Calculated properties

QSGW with the vertex predicts that TiP2Se6 [Fdd2] has an Eg (QSGW with vertex corrections) of 2.01 eV and a minimum vertical gap Eg,dir at the vertex-corrected QSGW level of 2.04 eV. In experiments on Li3PO4 (Pnma), the optical gap is 8.16 eV (single crystal, 293 K, optical absorption edge at K = 100 cm-1). In experiments on Li3PO4 (γ, Pnma), the band gap is 8.0 eV (single crystal). QSGW with the vertex gives β-Li3PO4 [Pmn21] an Eg (QSGW with vertex corrections) of 10.78 eV and a minimum vertical gap Eg,dir at the vertex-corrected QSGW level of 10.91 eV. QSGW with the vertex gives NaLiCdSnS4 [Pc] an Eg (QSGW with vertex corrections) of 4.09 eV and a minimum vertical gap Eg,dir at the vertex-corrected QSGW level of 4.09 eV. As measured, BAs (F-43m) has a band gap of 1.82 eV (cubic (zinc blende), single crystal, 300 K, UV-visible absorption) and a smallest direct gap of 4.12 eV (298 K, ellipsometry). QSGW with the vertex predicts that cubic BAs [F-43m] has an Eg (QSGW with vertex corrections) of 2.13 eV and a minimum vertical gap Eg,dir at the vertex-corrected QSGW level of 4.37 eV.